Computed values

RbCuO (space group #139), initial space group I-4m2; revPBE+D3(BJ); formation energy -0.9 eV per atom
Sb4Se3Te3, ultrathin sheet, ε_biax = +1.5% in plane; PBE+D3(BJ) (remark: doubtful); electron affinity 4.4 eV
BaPbZr2O6 (space group #65); LDA; electron effective mass 0.58 electron masses
antifluorite sodium telluride, uniaxial ε_[111] = +2.4%, ε⊥ = 0; PBE (remark: without LO-TO splitting); highest zone-center phonon 147 cm⁻¹
Pt6BiSb (space group #107); PBE (remark: doubtful); density of states within about 0.2 eV of the Fermi level 0.253 states/eV per atom
WCrO4 (space group #65); PBE (remark: doubtful: the cell's symmetry or starting geometry may have kept it from a lower structure); density of states within about 0.4 eV of the Fermi level 0.190 states/eV per atom; largest spin moment on one atom 2.283 μB
In4O4SSe (space group #47), +2% equibiaxial strain in (001); PBEsol; mean in-plane stress, positive in tension 3.782 GPa
Mg2TiSiO6 (space group #146); RPBE; electron effective mass 2.24 electron masses
Ga3V3N8 (space group #174); PET-OMAD-S (machine-learned potential); shear modulus (Hill average) 41.38 GPa; Young's modulus (Hill average) 114.1 GPa; elastic constant C11 208.5 GPa; elastic constant C12 135.8 GPa; elastic constant C13 113.4 GPa; elastic constant C33 276.7 GPa
PtSeTe (space group #156), -1.2% equibiaxial strain in (10-10); optB88-vdW; volume 24 Å³ per atom
boron nitride (BN) (space group #194), +1% equibiaxial strain in (0001); GFN1-xTB (tight binding); lowest optical phonon at the zone centre (negative if imaginary) 19.30 cm⁻¹
orthorhombic germanium monosulfide (space group #62), -1% equibiaxial strain in (100); LDA; computed smallest direct gap 0.900 eV; vs observed: unstrained GeS (Pnma): smallest direct gap 1.6 eV (single crystal, room-temperature absorption)
HfZr2WC4 (space group #8); PET-OMAD-S (machine-learned potential); shear modulus (Hill average) 163.8 GPa; Young's modulus (Hill average) 403.5 GPa
SnBeTe2 (space group #166), pressure: 3 GPa; r2SCAN+D3(BJ); density of states within about 0.2 eV of the Fermi level 0.242 states/eV per atom; mean Fermi velocity 7.588 10⁵ m/s
Li2MnF4 (space group #65), +1% equibiaxial strain in (001); PBEsol; volume 11 Å³ per atom
Ba2TiSnO6 (space group #123); PBE; volume 14 Å³ per atom
Pb2Bi2O5 (space group #14); MACE-MPA-0 (machine-learned potential); bulk modulus 23 GPa
HZO (HfZrO4) (space group #65); LDA; computed smallest direct gap 3.624 eV
CuGe2N3 (space group #36), -2.4% equibiaxial strain in (001); PET-MAD-S 1.6 (machine-learned potential); energy relative to the unstrained cell 15.28 meV/atom; mean in-plane stress, positive in tension -9.450 GPa
Ga2OTeI2 (space group #25); r2SCAN+rVV10; density 5.884 g/cm³; mean distance to the nearest neighbour 2.539 Å; lattice constant a 3.869 Å; lattice constant b 4.458 Å; lattice constant c 8.783 Å; mean distance from the Ga site to its first shell of neighbours 2.470 Å
B8N5P3 (space group #156); r2SCAN+D3(BJ); density of states within about 0.4 eV of the Fermi level 0.120 states/eV per atom
germanium oxide (GeO2) (space group #9), (001) plane strained biaxially by +1.5%, remaining dimensions unchanged; PBE; energy relative to the unstrained cell 1.053 meV/atom; mean in-plane stress, positive in tension 0.988 GPa
NaLiMn4S8 (space group #216); MACE-MPA-0 (machine-learned potential); formation energy -0.7 eV per atom
silicon carbide (SiC) (space group #119), -1% equibiaxial strain in (001); PET-OMAD-S (machine-learned potential); volume 11 Å³ per atom; vs observed: unstrained SiC (R3m): volume 10.33 Å³/atom (diffraction)
Hf3Se5S, ultrathin sheet; HSE06@PBE; ionization energy 6.1 eV
NbTa5C6 (space group P-3m1); PET-OMAD-S (machine-learned potential); bulk modulus 302 GPa
cubic BAs (space group F-43m); PBE; volume 14 Å³ per atom; vs observed: volume 13.63 Å³/atom (diffraction)
zinc indate (ZnIn2O4) (space group #62), pressure: 1.5 GPa; PBEsol; volume 13 Å³ per atom
AuPdPtSn (space group #216), with the lattice vectors of AuCuPtSn; PBE; mean distance to the nearest neighbour 2.802 Å; mean distance from the Pd site to its 8 nearest neighbours 2.802 Å
Ba2ZrSnO6 (space group P4/mmm), at 4 GPa; PBEsol; lattice constant a 5.824 Å; lattice constant c 4.147 Å; density 6.854 g/cm³; mean distance to the nearest neighbour 2.229 Å; mean distance from the Zr site to its 6 nearest neighbours 2.070 Å
W3GeSi5 (space group #8), +1.5% axial strain in the [010] direction; PBEsol; energy relative to the unstrained cell 4.172 meV/atom; uniaxial stress, positive in tension 6.496 GPa
4H hexagonal elemental silver, initial space group P63/mmc; SevenNet-0 (machine-learned potential); volume 18 Å³ per atom; vs observed: volume 18.04 Å³/atom (diffraction)